- Mg2CdO3 [I4/mmm]: GGA-PBEsol calculated widest gap near the Fermi level 1.095 eV, calculated gap between filled and empty levels 1.095 eV
- CdAl2SO3 [R-3m], silver substituting for cadmium, 1-in-4 replacement: GGA-PBEsol (remark: doubtful: the moment doesn't fit the electron count, so bands are partly filled on this k-mesh) calculated widest gap near the Fermi level 1.200 eV, calculated gap between filled and empty levels 0.000 eV
- HfZrTi2O8 [P2], neutral Ti vacancy (site 2 of 2), 24-atom cell: HSE03 (remark: doubtful) calculated widest gap near the Fermi level 2.313 eV, calculated gap between filled and empty levels 0.712 eV, net spin moment of the cell 0.000 μB, largest spin moment on one atom 0.629 μB
- Al2PAs [R3m], -1% biaxial epitaxial strain on (0001), i.e. {111} referred to the cubic parent cell: HSE calculated widest gap near the Fermi level 1.953 eV, calculated gap between filled and empty levels 1.953 eV
- Ga3Al2PAs4 [Cm], neutral oxygen interstitial defect, 30 atoms per supercell: HSE06@PBE calculated widest gap near the Fermi level 1.820 eV, calculated gap between filled and empty levels 1.820 eV
- Mg2GaAl3O8 [P1], neutral oxygen-site vacancy (site 7 of 8), 28 atoms per supercell: r²SCAN calculated widest gap near the Fermi level 2.914 eV, calculated gap between filled and empty levels 2.914 eV
- Al4PAs3 [Amm2], germanium substituting for phosphorus, 1-in-8 replacement: GGA-PBEsol calculated widest gap near the Fermi level 1.093 eV, calculated gap between filled and empty levels 0.000 eV
- molybdomenite (PbSeO3): PBE0 calculated widest gap near the Fermi level 4.683 eV, calculated gap between filled and empty levels 4.683 eV [experiment: band gap 3.17 eV]
- La2O3 [P6/mmm]: WC calculated widest gap near the Fermi level 1.555 eV, calculated gap between filled and empty levels 1.555 eV [experiment: La2O3 (P-3m1): band gap 5.5 eV]
- Sn4S5Se3 [P3m1]: r2SCAN+rVV10 calculated widest gap near the Fermi level 0.830 eV, calculated gap between filled and empty levels 0.830 eV [experiment: SnS1.25Se0.75 (alloy, P-3m1): optical gap 1.71 eV (300 K, piezoreflectance)]
- GaAlO3 [R3c], lead substituting for gallium, 1-in-8 replacement: WC calculated widest gap near the Fermi level 1.604 eV, calculated gap between filled and empty levels 0.000 eV [experiment: GaAlO3 (alloy, R-3c): band gap 6.45 eV (film, XPS energy-loss onset)]
- MgZn2O3 [P21]: HSE06@PBE calculated widest gap near the Fermi level 3.226 eV, calculated gap between filled and empty levels 3.226 eV [experiment: MgZn2O3 (alloy, P63mc): band gap 3.99 eV (film, optical transmission)]
- 1T-HfS2 [P-3m1], nitrogen substituting for sulfur, 1-in-18 replacement: r2SCAN+D3(BJ) calculated widest gap near the Fermi level 1.472 eV, calculated gap between filled and empty levels 0.000 eV [experiment: undoped HfS2 (1T, CdI2-type, P-3m1): band gap 1.99 eV (300 K, optical absorption)]
- K3Au3Sb2 [R-3m], Se substituting for Sb, 1 in 8: revTPSS calculated widest gap near the Fermi level 0.938 eV, calculated gap between filled and empty levels 0.000 eV
- In4Se3S [P3m1]: PBEsol0 calculated widest gap near the Fermi level 1.708 eV, calculated gap between filled and empty levels 1.708 eV
- Te2GeO6 [P21/c]: HSE calculated widest gap near the Fermi level 5.115 eV, calculated gap between filled and empty levels 5.115 eV
- WMoS4 [R3m], neutral W-on-Mo antisite, 24-atom cell: HSE06@PBE calculated widest gap near the Fermi level 1.327 eV, calculated gap between filled and empty levels 1.327 eV [experiment: Mo0.5W0.5S2 (R3m): band gap 2.2 eV (nanostructure, 1 layer, 295 K, scanning tunnelling spectroscopy)]
- Na5H7Se4O18 [P-1], S substituting for Se (site 1 of 2), 1 in 4: HSEsol calculated widest gap near the Fermi level 5.506 eV, calculated gap between filled and empty levels 5.506 eV
- MgS [P63mc], neutral sulfur-site vacancy (site 2 of 4), 48 atoms per supercell: PBE0@PBE calculated widest gap near the Fermi level 3.426 eV, calculated gap between filled and empty levels 3.426 eV
- Na3As-type Na3Sb, lead substituting for sodium (9-fold site), 1-in-18 replacement: GGA-PBE calculated widest gap near the Fermi level 0.605 eV, calculated gap between filled and empty levels 0.000 eV [experiment: undoped Na3Sb (α, P63/mmc): band gap 1.1 eV]
- SnSi5Ge6 [Pmm2]: GGA-PBEsol calculated widest gap near the Fermi level 0.208 eV, calculated gap between filled and empty levels 0.208 eV
- MgCdZn2O4 [R3m]: GGA-PBEsol calculated widest gap near the Fermi level 0.400 eV, calculated gap between filled and empty levels 0.400 eV
- willemite-II Si3N4, neutral hydrogen interstitial defect, 28 atoms per supercell: r²SCAN calculated widest gap near the Fermi level 4.704 eV, calculated gap between filled and empty levels 0.000 eV [experiment: undoped Si3N4 (amorphous): band gap 5.0 eV (stoichiometric)]
- Ba5SrO6 [C2/m], neutral barium-site vacancy (site 1 of 3), 24 atoms per supercell: HSE calculated widest gap near the Fermi level 3.352 eV, calculated gap between filled and empty levels 0.255 eV, net spin moment of the cell 2 μB, largest spin moment on one atom 0.440 μB